Simulation summary

formula, symmetry, functional, DOS within ~0.4 eV of EF [states/eV per atom], spin polarization P close to the Fermi level [%], largest local magnetic moment (spin contribution) [μB], experiment
D019 Fe3Ge, P63/mmc, r²SCAN-L, 0.630, -18.23, 2.345, "ordered moment = 2 μB (hexagonal kagome, Mn3Sn type, for Fe)"